HSE06 gives the Ni-Au-Sn compound NiAuSn in I4/mmm, #139 ([100] axis strained uniaxially by +1.5%) a density of states within about 0.2 eV of the Fermi level of 0.447 states/eV per atom, an energy relative to the unstrained cell of 0.887 meV/atom and a uniaxial stress, positive in tension of 1.294 GPa.
vdW-DF-C09 predicts that RbLiCdF6 in P312 has an elastic constant C33 of 35.10 GPa, an elastic constant C44 of 14.67 GPa, a Poisson's ratio (Hill average) of 0.400, a longitudinal speed of sound in a polycrystal of 3.277 km/s, a transverse speed of sound in a polycrystal of 1.341 km/s and an elastic Debye temperature of 176.6 K.
r²SCAN predicts that Cd3HgSeTe3 in Pmm2 has a volume of 33.6 Å³/atom.
HSE06 gives PdSe2F in C2221 (+2% uniaxial strain along [100]) a density of states within about 0.2 eV of the Fermi level of 0.331 states/eV per atom, an energy relative to the unstrained cell of 0.846 meV/atom and a uniaxial stress, positive in tension of 0.738 GPa.
SCAN+rVV10 predicts that Al₅In₂As₄P₃ in R3m, #160 has a computed smallest direct gap of 1.536 eV.
r2SCAN+D3(BJ) predicts that AlPTeSe₃ in P1, #1 (remark: without LO-TO splitting) has a top optical phonon of 417 cm-1.
non-SCC DFTB (tight binding) gives α-quartz silicon dioxide in P3₂21, #154 (at p = 4 GPa) a volume of 11.0 Å³/atom. In experiments on SiO2 (P3121) at ambient pressure, the volume is 12.58 Å³/atom (diffraction).
r²SCAN predicts that BiTlF6 in R-3 (remark: doubtful: it relaxed to a cell whose proportions differ from the given one's by over 8%) has a lowest optical phonon at the zone centre (negative if imaginary) of 60.57 cm⁻¹, a mean electronic relative permittivity of 2.899 and a long-wavelength refractive index (mean over directions) of 1.703.
SG4 predicts that TaTiSi4 in C2/m has a computed band gap of 0.00 eV.
WC gives CsBeAs (cesium beryllium arsenide) in P-6m2, #187 a hole mass (harmonic mean over directions) of 0.375 m_e, a shear modulus (Hill average) of 27.90 GPa, a Young's modulus (Hill average) of 67.78 GPa, an energy relative to the C2/m structure of 87.66 meV/atom and a Poisson's ratio (Hill average) of 0.215.
r2SCAN-L predicts that MgHf2Ti in P4/mmm has an energy of formation of 0.05 eV/atom.
LDA gives the Li-Ti-Pt-Al compound LiTiPtAl in F-43m, #216 a volume of 13.7 Å³/atom.
PBEsol predicts that AlIn₂NP₂ in I-4m2, #119 has a bulk modulus of 90 GPa.
r²SCAN gives KRb₃Zn₂Se₄ (potassium rubidium zinc selenide) in Cm, #8 (remark: doubtful) a hole mass (harmonic mean over directions) of 1.698 m_e.
r²SCAN predicts that Mg₄N₂Se in Cmcm, #63 has an energy of formation of -0.94 eV/atom.
PET-MAD-S 1.6 (machine-learned potential) gives In₄GaAs₃P₂ in R3m, #160 (remark: without LO-TO splitting) a top optical phonon of 333 cm-1.